AuNa₅Cl₄ (I4/mmm) | r2SCAN+rVV10 | V/N: 22.5 Å³ per atom
Ir₂SrB₂ (Fddd) | r²SCAN | imaginary part of the dielectric constant due to interband transitions at 3 eV: 16 | imaginary part of the dielectric constant due to interband transitions at 5 eV: 6.1
CrNdS₃ (Pnma) | r²SCAN | CBM effective mass: 0.52 m₀
ReTl₂Cl₆ (Fm-3m) | r2SCAN+rVV10 | first-order pressure coefficient of the electronic gap: -76.4 meV/GPa | calculated ∂E_g/∂(ln V): 1.87 eV | calculated V(∂E_g^dir/∂V): 1.23 eV | fractional change in magnetic moment per fractional change in volume: 0.10 | inverse volume compressibility: 24.5 GPa
CrZnCsCl₆ (P312) | r2SCAN+U+rVV10 | electron effective mass m_n* (density of states): 18 m₀ | effective DOS N_c (T = 300 K): 1.8e+21 cm⁻³ | energy difference from the first conduction band to the next with the same spin: 0.00 eV | effective mass (holes): 21 m₀ | valence band DOS mass: 11 m₀ | N_V (300 K): 9.6e+20 cm⁻³
Mg3Ir2Cu (Cmmm) | r²SCAN | plasma energy: 5.24 eV | Fermi velocity v_F (rms): 8.29 ×10⁵ m/s | ρ·λ: 15.8 ×10⁻¹⁶ Ω m² | lowest Drude plasma frequency: 4.19 eV | ħω_p (max): 5.73 eV | figure of merit ρλ along the optimal transport axis: 13.2 ×10⁻¹⁶ Ω m²
Bi₂InMg₉ (P4/mmm) | r²SCAN | bandwidth of hyperbolic dispersion: 0.00 eV | interband ε_2 averaged over 800–2500 nm: 43
Pt₂MgCaGe₂ (P-3m1) | r²SCAN | λ at the reflectance dip: 440 nm | reflectance R(λ_dip): 36 %
PtPdMgSc (P4mm) | r²SCAN | minimum Mg–Pd interatomic distance: 2.78 Å | minimum Sc–Pt interatomic distance: 2.78 Å
InP3 (R-3m) | r²SCAN | In 5s partial density of states at the Fermi level per eV per In atom: 0.032 | In 5p partial density of states at the Fermi level per eV per In atom: 0.025 | P 3p partial density of states at the Fermi level per eV per P atom: 0.11
YHf2Co9 (R-3m) | r²SCAN | E_f: -0.17 eV atom⁻¹
TaHfLaN₃ (P2₁/m) | HSE | calculated band gap with SOC: 0.00 eV
InRbBr₆ (P1) | r2SCAN+rVV10 | E_hull: 44 meV per atom | cohesive energy: 2.54 eV atom⁻¹ | D_calc: 3.97 g cm⁻³
AgLa₂As (Cmcm) | r2SCAN+rVV10 | main component V_zz of the EFG tensor at Ag: 12.9 ×10²¹ V/m² | silver electric field gradient (EFG) asymmetry parameter: 0.74 | main component V_zz of the EFG tensor at As: -3.02 ×10²¹ V/m² | arsenic electric field gradient (EFG) asymmetry parameter: 0.56 | absolute value of eQV_zz/h at the arsenic nucleus: 22.7 MHz | highest pure quadrupole resonance frequency of arsenic: 11.9 MHz
BiCa₄PO (I4mm) | r²SCAN | in-plane (ab) hole effective mass: 0.31 m₀ | effective mass of holes in the c direction: 2.3 m₀
K₂YbMoO₈P (Ibca) | r²SCAN | total magnetic moment per atom: 0.08 μ_B/atom
RuTiSi (Pnma) | r²SCAN | main component V_zz of the EFG tensor at Ti: -2.27 ×10²¹ V/m² | titanium electric field gradient (EFG) asymmetry parameter: 0.43 | absolute value of eQV_zz/h at the titanium nucleus: 13.6 MHz | highest pure quadrupole resonance frequency of titanium: 2.85 MHz | main component V_zz of the EFG tensor at Ru: 3.24 ×10²¹ V/m² | ruthenium electric field gradient (EFG) asymmetry parameter: 0.88
Pd2AuIn2 (P4/mbm) | r²SCAN | main component V_zz of the EFG tensor at Pd: 2.74 ×10²¹ V/m² | palladium electric field gradient (EFG) asymmetry parameter: 0.31 | absolute value of eQV_zz/h at the palladium nucleus: 43.8 MHz | highest pure quadrupole resonance frequency of palladium: 12.9 MHz | main component V_zz of the EFG tensor at In: 11.0 ×10²¹ V/m² | indium electric field gradient (EFG) asymmetry parameter: 0.77
NbK₂Br₂Cl₄ (C2/m) | r2SCAN+rVV10 | CBM effective mass: 2.40 m₀
Sn₂Al₂Y (Cmcm) | r²SCAN | density of states at the Fermi level: 0.43 per eV per atom
RhFeCaP₂ (I-4m2) | r²SCAN | bulk modulus B: 93 GPa
NaTlCuCl6 (C2) | r2SCAN+rVV10 shifted to the HSE06 gap | refractive index at 589 nm for light polarized at 41° to a: 1.79 | refractive index at 45° from [001] at a wavelength of 589 nm: 1.94 | real part of the refractive index for E ∥ b at 589 nm: 1.96
K₂Cs₂TeO₅ (P4₂/mnm) | r²SCAN | V/N: 20.3 Å³ per atom [observed: volume 20.13 Å³/atom (diffraction)]
Ni₅CeB₂ (Immm) | r²SCAN | minimum Ni–B interatomic distance: 1.99 Å | minimum Ce–B interatomic distance: 2.82 Å